Simulation summary

alpha-quartz SiO2 (P3221), +2% uniaxial strain along [0001]
functional: PW91
theoretical min. direct gap: 5.925 eV
measured: unstrained SiO2 (P42/mnm): optical gap 8.75 eV (single crystal, 290 K, optical absorption threshold)

rhombohedral LAO (R-3c), under 2 GPa pressure
functional: DFT (r2SCAN)
theoretical min. direct gap: 4.585 eV
measured: LaAlO3 (perovskite, R-3c) at ambient pressure: band gap 5.6 eV

InGaAlN3 (P3m1), at 6 GPa
functional: HSE06@PBE
theoretical min. direct gap: 2.018 eV

Hf2Pt2S7Se (Cm), on the lattice of Hf2Sn2S7Se
functional: PBE+rVV10L
theoretical min. direct gap: 0.872 eV

alpha-molybdenum(VI) oxide
functional: DFT (r2SCAN)
theoretical min. direct gap: 3.003 eV
measured: MoO3 (orthorhombic alpha-MoO3, Pnma): smallest direct gap 3.2 eV (nanostructure, diffuse reflectance spectroscopy)

hexagonal cadmium telluride, biaxially strained by +1% in the (11-20) plane
functional: revPBE+SOC
theoretical min. direct gap: 0.523 eV
measured: CdTe (P63mc): band gap 1.47 eV (film, UV-Vis absorption)

cubic cesium lead fluoride (Pm-3m)
functional: HSE06@PBE
theoretical min. direct gap: 3.699 eV

ordered Na0.5Li0.5Ta0.5Nb0.5O3 (C2), under biaxial strain of +2% in the (100) plane, other dimensions fixed
functional: HSE06@PBE
theoretical min. direct gap: 5.869 eV

Cu2GaScO4 (P-3m1), same cell size and shape as Cu2GaAlO4
functional: DFT (LDA)
theoretical min. direct gap: 1.902 eV

hafnium disulfide, ultrathin sheet, uniaxial Δa/a_0 = +1%, with a the shortest lattice vector
functional: HSEsol
theoretical min. direct gap: 2.855 eV

ordered PbHf0.5Zr0.5O3 (P4/mmm), under 2 GPa pressure
functional: DFT-PBEsol
theoretical min. direct gap: 2.372 eV

WMo3Se8 (Pmm2), +1.5% biaxial strain in the (010) plane, other dimensions held
functional: DFT (LDA)
theoretical min. direct gap: 1.195 eV

ordered In0.5Ga0.5NbS2Se2, ultrathin sheet
functional: PW91
theoretical min. direct gap: 0.181 eV

bismuth tungstate (Aea2)
functional: DFT (LDA)
theoretical min. direct gap: 1.716 eV

calcite-type aluminum orthoborate
functional: r²SCAN+rVV10
theoretical min. direct gap: 6.933 eV

HfGeSi2O8 (P3m1), at 4.5 GPa
functional: HSE06@PBE
theoretical min. direct gap: 6.132 eV

PbMgSeTe (P3m1)
functional: GW (G₀W₀@PBE)
theoretical min. direct gap: 1.941 eV

tetragonal PbTiO3 (P4mm), -1.5% biaxial strain in the (100) plane
functional: GW (G₀W₀@PBE)
theoretical min. direct gap: 3.805 eV

KInS2 (R-3m)
functional: DFT (r2SCAN)
theoretical min. direct gap: 2.681 eV

MgGeO2 (Pm)
functional: HSE06@PBE
theoretical min. direct gap: 2.399 eV

Hf3SnO8 (Cmmm)
functional: DFT-PBE
theoretical min. direct gap: 2.144 eV

ordered ScIn0.5Ga0.5Se3 (R3)
functional: DFT-PBEsol
theoretical min. direct gap: 1.044 eV

ordered Na0.5Li0.5NbO3 (R3)
functional: optB88-vdW
theoretical min. direct gap: 3.328 eV

β-BiI (C2/m), +3.6% biaxial strain in the (100) plane
functional: PBE+D3(BJ)
theoretical min. direct gap: 0.227 eV
measured: unstrained BiI (C2/m): band gap 0.09 eV (ARPES)